First-principles data

CsCl-type MgPd [Pm-3m], +2% uniaxial strain along [001]; r²SCAN; density of electronic states g(E) within roughly 0.2 eV on either side of the Fermi level 0.393 states/eV per atom; mean magnitude of the group velocity on the Fermi surface 6.486 10⁵ m/s; axial stress under uniaxial loading (tensile positive) -1.685 GPa
KBiNb₂O₆ [P4/mmm], 5 GPa; RPBE; density of electronic states g(E) within roughly 0.2 eV on either side of the Fermi level 0.414 states/eV per atom
TiTa₄VC₄ [C2/m], (001) plane strained biaxially by -1%; PBEsol; density of electronic states g(E) within roughly 0.2 eV on either side of the Fermi level 0.249 states/eV per atom; total energy per atom referenced to zero strain 4.396 meV/atom; average in-plane stress (tensile positive) -5.876 GPa
B1 ZrN, +3% (001) biaxial strain, out-of-plane dimension fixed; revPBE+SOC; density of electronic states g(E) within roughly 0.2 eV on either side of the Fermi level 0.365 states/eV per atom; mean magnitude of the group velocity on the Fermi surface 9.352 10⁵ m/s
FeTi₂CSn [P4/mmm]; PBE (remark: not the ground state); density of electronic states g(E) within roughly 0.2 eV on either side of the Fermi level 1.005 states/eV per atom; spin polarisation in the vicinity of the Fermi level -1.47 %; highest spin moment of any atom 1.934 μ_B
Sn2S3Se [Pm], on the lattice of W2S3Se; vdW-DF2; density of electronic states g(E) within roughly 0.2 eV on either side of the Fermi level 0.401 states/eV per atom
alpha-Ti [P63/mmc], +1% biaxial strain in the (0001) plane; PBEsol; density of electronic states g(E) within roughly 0.2 eV on either side of the Fermi level 1.061 states/eV per atom; mean magnitude of the group velocity on the Fermi surface 2.758 10⁵ m/s; total energy per atom referenced to zero strain 0.934 meV/atom; average in-plane stress (tensile positive) 2.010 GPa
Pr₃AlC [Pm3̄m]; PBE; density of electronic states g(E) within roughly 0.2 eV on either side of the Fermi level 4.045 states/eV per atom; spin polarisation in the vicinity of the Fermi level 83.46 %; highest spin moment of any atom 1.848 μ_B
B1 HfN; LDA; density of electronic states g(E) within roughly 0.2 eV on either side of the Fermi level 0.288 states/eV per atom; mean magnitude of the group velocity on the Fermi surface 11.39 10⁵ m/s
BiTiO₃ [R3m], lattice parameters set to BiAlO₃ values; AM05; density of electronic states g(E) within roughly 0.2 eV on either side of the Fermi level 0.445 states/eV per atom
rocksalt CrN [Fm3̄m]; MS2 (remark: not the ground state); density of electronic states g(E) within roughly 0.2 eV on either side of the Fermi level 0.607 states/eV per atom; mean magnitude of the group velocity on the Fermi surface 2.285 10⁵ m/s; spin polarisation in the vicinity of the Fermi level 74.93 %; highest spin moment of any atom 2.513 μ_B [expt.: ordered moment = 2.4 μB (for Cr, in the orthorhombic phase below the Néel point, by neutron diffraction)]
Ti₂WMoSi₄ [Pm]; SCAN; density of electronic states g(E) within roughly 0.2 eV on either side of the Fermi level 0.464 states/eV per atom